Calculated properties

MoSeTe (R3m)
functional: rVV10
V/N: 23.9 Å^3/atom

PbCd2S3 (P1)
functional: DFT (PBE)
remark: doubtful: the cells may differ in a second way, such as a distortion that only some of them made, so their differences needn't come from the stated change
V/N: 26.5 Å^3/atom

CaMnSnO4 (Imma), +3% [100] uniaxial strain
functional: DFT (PBE)
V/N: 14.2 Å^3/atom

ordered Zr0.5Ti0.5Se2 (P2/m)
functional: DFT-LDA
V/N: 21.9 Å^3/atom
experiment: volume 23.13 Å³/atom (diffraction)

CaTl2Sn (P4/mmm)
functional: DFT (PBEsol)
V/N: 26.6 Å^3/atom

Cs2SrMn2F8 (R-3m)
functional: PBE+U
V/N: 21.3 Å^3/atom

bct tin (I4/mmm), starting from the I4/mmm structure
functional: MACE-MPA-0 (machine-learned potential)
V/N: 27.4 Å^3/atom
experiment: volume 29.51 Å³/atom (diffraction)

HfSnO2 (P321)
functional: DFT (PBEsol)
V/N: 15.8 Å^3/atom

antiperovskite Ca3SnO (Pm-3m)
functional: DFT (PBEsol)
V/N: 21.8 Å^3/atom
experiment: volume 22.59 Å³/atom (diffraction)

Y2CoGa8 (P4/mmm)
functional: DFT (PBE)
V/N: 18.3 Å^3/atom

Ge2SiC (P-4m2), -2% isotropic strain within the (100) plane
functional: DFT (PBEsol)
V/N: 16.0 Å^3/atom

ordered Ge1.5Si0.5C (P63/mmc)
functional: DFT (PBEsol)
V/N: 12.6 Å^3/atom

LaYAl2O6 (R32)
functional: DFT-LDA
V/N: 10.2 Å^3/atom

InGaSe3 (C2/m)
functional: r2SCAN meta-GGA
V/N: 25.0 Å^3/atom

RbMgMnF6 (Imma)
functional: PBE+U
V/N: 15.8 Å^3/atom

In3NPAs (P3m1)
functional: PET-MAD-S 1.6 (machine-learned potential)
V/N: 22.9 Å^3/atom

CdCuO2 (P3m1)
functional: PET-OMat-S (machine-learned potential)
V/N: 14.0 Å^3/atom

cubic strontium fluoride
functional: rev-vdW-DF2
V/N: 16.5 Å^3/atom
experiment: volume 15.54 Å³/atom (diffraction)

WS2 (P63/mmc), +1% biaxial strain in the (0001) plane
functional: GFN1-xTB (tight binding)
V/N: 17.4 Å^3/atom
experiment: unstrained WS2 (P63/mmc): volume 17.68 Å³/atom (diffraction)

SnGeSeTe (Pmm2), +0.75% biaxial strain in the (001) plane
functional: DFT (PBE)
V/N: 29.6 Å^3/atom

Ge3C (C2/m)
functional: PET-MAD-S 1.6 (machine-learned potential)
V/N: 16.8 Å^3/atom

Ba2BiTaO6 (P4/mmm)
functional: CHGNet 0.3.0 (machine-learned potential)
V/N: 16.4 Å^3/atom

ordered ZnSn0.5Ge0.5O3 (R3)
functional: r2SCAN meta-GGA
V/N: 10.4 Å^3/atom

Ba3ZrTi2O9 (P4mm), P = 5 GPa
functional: MACE-MPA-0 (machine-learned potential)
V/N: 13.5 Å^3/atom